Calculated properties

According to PBE, tetragonal lanthanum carbide has a C13 of 26.82 GPa, a C33 of 361.2 GPa, a C44 of 9.17 GPa and a Voigt-Reuss-Hill Poisson ratio ν_VRH of 0.345. According to PBEsol, GaAlN₂ (P3m1) ((0001) biaxial strain, ε = -2.4%) has a C13 of 113.3 GPa, a C33 of 439.8 GPa, a C44 of 90.03 GPa, an E_strain of 18.87 meV atom⁻¹, an average of the two in-plane principal stresses (tension taken as positive) of -11.63 GPa and a Voigt-Reuss-Hill Poisson ratio ν_VRH of 0.286. According to PBEsol, GeSiC₂ (R3m) ((0001) biaxial strain, ε = +2.4%) has a C13 of 30.18 GPa, a C33 of 429.6 GPa, a C44 of 108.8 GPa, an E_strain of 19.02 meV atom⁻¹, an average of the two in-plane principal stresses (tension taken as positive) of 10.61 GPa and a Voigt-Reuss-Hill Poisson ratio ν_VRH of 0.145. According to PBEsol, HgZnS₂ (P6₃mc) has a C13 of 48.76 GPa, a C33 of 123.6 GPa, a C44 of 20.73 GPa, a Voigt-Reuss-Hill Poisson ratio ν_VRH of 0.348, a polycrystalline longitudinal sound velocity of 3.965 km/s and a transverse acoustic velocity v_T in polycrystalline form of 1.916 km/s. Experiment gives Os (P63/mmc) at ambient pressure a C13 of 217.8 GPa (single crystal, 300 K), a C33 of 819.9 GPa (single crystal, 300 K), a C44 of 259.2 GPa (single crystal, 300 K) and a longitudinal speed of sound of 5750 m/s (polycrystal, 293 K). Experiment gives Os (hcp, P63/mmc) at ambient pressure a Poisson's ratio of 0.25 and a transverse speed of sound of 3340 m/s. At the PBEsol level, Os (P63/mmc) (at 1.5 GPa) shows a C13 of 241.2 GPa, a C33 of 903.9 GPa, a C44 of 279.3 GPa, a Voigt-Reuss-Hill Poisson ratio ν_VRH of 0.234, a polycrystalline longitudinal sound velocity of 6.008 km/s and a transverse acoustic velocity v_T in polycrystalline form of 3.542 km/s. According to PBE, AgMo₃ (P4/mmm) has a C13 of 161.1 GPa, a C33 of 208.9 GPa, a C44 of 93.09 GPa, a Voigt-Reuss-Hill Poisson ratio ν_VRH of 0.350, a polycrystalline longitudinal sound velocity of 5.068 km/s and a transverse acoustic velocity v_T in polycrystalline form of 2.433 km/s. At the PBEsol level, TaNbRu₂ (P4/mmm) shows a C13 of 198.3 GPa, a C33 of 352.9 GPa, a C44 of 80.24 GPa, a Drude plasma energy ħω_p averaged over directions of 5.765 eV, a Drude ħω_p (ab-plane component) of 5.833 eV and a free-carrier plasma energy in the c direction of 5.626 eV. In the lab, PbTiO3 (P4mm) shows a C13 of 70 GPa (tetragonal), a C33 of 105 GPa (single crystal, Brillouin scattering), a C44 of 71 GPa (single crystal, Brillouin scattering) and a Poisson's ratio of 0.2 (tetragonal perovskite). At the PBEsol level, tetragonal perovskite lead(II) titanate shows a C13 of 75.51 GPa, a C33 of 52.12 GPa, a C44 of 56.53 GPa, a Voigt-Reuss-Hill Poisson ratio ν_VRH of 0.259, a polycrystalline longitudinal sound velocity of 4.246 km/s and a transverse acoustic velocity v_T in polycrystalline form of 2.421 km/s.